Computed values

When AlB2-type calcium disilicide is calculated with AM05 (remark: doubtful: it includes the strain energy of another functional's geometry), the enthalpy of formation is -0.37 eV/atom. In experiments on CaSi2 (6-layer polytype, R-3m), the formation enthalpy is -113.4 kJ/mol (powder, 298 K, Knudsen effusion mass spectrometry and microbalance).
When SrMgPCl [P3m1] is calculated with PET-OMAD-S+D3(BJ) (machine-learned potential), the enthalpy of formation is -1.51 eV/atom.
We ran DFT-PBEsol on wurtzite-derived zinc silicon nitride and found that its enthalpy of formation is -0.90 eV/atom.
We ran rSCAN on CsSc2F7 [Cmmm] (remark: doubtful: it includes the strain energy of another functional's geometry) and found that its enthalpy of formation is -4.06 eV/atom.